Computed values

Formula	Space group	Functional	Result	measured
Hf10In3Sb3	Fmm2, no. 42	r2SCAN+rVV10	ρ_calc 12.11 g cm⁻³; energy relative to competing phases -2 meV atom⁻¹; cohesive energy per atom 5.65 eV per atom; density of states at the Fermi energy 0.52 per eV per atom	-
olivine-type Cd2GeO4	Pnma	HSE06	calculated energy gap 2.8 eV	band gap 3.15 eV (powder, photoelectrolysis spectra)